RuCuAl (space group F-43m), +1.5% biaxial strain in the (111) plane by PET-MAD-S 1.6 (machine-learned potential) -> lowest optical phonon at the zone centre (negative if imaginary) 204.2 cm⁻¹
CdZnSSe (space group P3m1), at 2 GPa by Stillinger-Weber (force field) (remark: without LO-TO splitting) -> top optical phonon 437 cm⁻¹
Ti2CuAl (space group Cmmm), +2.4% uniaxial strain along [100] by r2SCAN -> volume 15.2 Å³ per atom
Hg₂SSe (space group Cm) by PBE -> volume 28.9 Å³ per atom
Zr₂GeSiS₂ (space group P-4m2) by BLYP -> lowest optical phonon at the zone centre (negative if imaginary) 110.9 cm⁻¹
Na₅InGe₂ (space group P2₁/m), +0.8% uniaxial strain along [100] by PBEsol (remark: doubtful: the average over energy may be far from the value at the Fermi level itself, and can even change the other way) -> density of states within about 0.4 eV of the Fermi level 0.181 states/eV per atom
In3Al2As4Bi (space group R3m) by MACE-MPA-0 (machine-learned potential) -> lowest optical phonon at the zone centre (negative if imaginary) 23.36 cm⁻¹
RuCoIr2Si8 (space group P2/m) by LDA -> energy of formation -0.50 eV per atom
CoNi₅O₆ (space group P-3m1) by rigid-ion Morse (force field) (remark: without LO-TO splitting) -> top optical phonon 717 cm⁻¹
Ga2AsN3 (space group R3) by r²SCAN+D3(BJ) -> computed band gap 0.00 eV
cubic perovskite CaHfO3 (space group Pm-3m) by LDA (remark: doubtful) -> hole mass (harmonic mean over directions) 1.273 m_e
LaRu₃Si₂ (space group P6/mmm), +3% uniaxial strain along [0001] by PBEsol -> density of states within about 0.2 eV of the Fermi level 0.950 states/eV per atom
SiC (space group Imm2) by GFN1-xTB (tight binding) -> volume 11.7 Å³ per atom [measured: SiC (R3m): volume = 10.33 Å³/atom (diffraction)]
HfZr₂CN₂ (space group Imm2) by PBE -> density of states within about 0.2 eV of the Fermi level 0.286 states/eV per atom
alpha-Mg₃Sb₂ by PET-OMat-S (machine-learned potential) -> volume 26.5 Å³ per atom [measured: volume = 26.18 Å³/atom (diffraction)]
WO3 (space group Pbca), +1% uniaxial strain along [001] by PBE -> longest distance from O to its first shell of neighbours 1.947 Å
Hf3ZrO8 (space group Amm2) by SevenNet-l3i5 (machine-learned potential) -> energy relative to the Pmm2 order -0.012 meV/atom
SnGeSi₁₀ (space group Cm), +1.5% shear strain between [001] and [010] by PBE -> computed smallest direct gap 0.476 eV
CdSnO2 (space group P4mm) by r²SCAN+D3(BJ) -> hole mass (harmonic mean over directions) 0.735 m_e
CoNi₂Cu (space group P4mm), -3% biaxial strain in the (001) plane by PBEsol -> net moment 0.69 μB per atom
Sr2Zn2MnF12 (space group P-1) by PBE+U -> largest spin moment on one atom 2.970 μB
TiSiO₄ (space group Pmma), +2.25% biaxial strain in the (001) plane by vdW-DF-cx -> energy relative to the unstrained cell 5.183 meV/atom, mean in-plane stress, positive in tension 1.804 GPa
GdYGe₂ (space group Amm2), -0.5% biaxial strain in the (100) plane by PBEsol -> net moment 1.80 μB per atom
Mg4SnO5 (space group R-3m) by MACE-MPA-0 (machine-learned potential) -> bulk modulus 137 GPa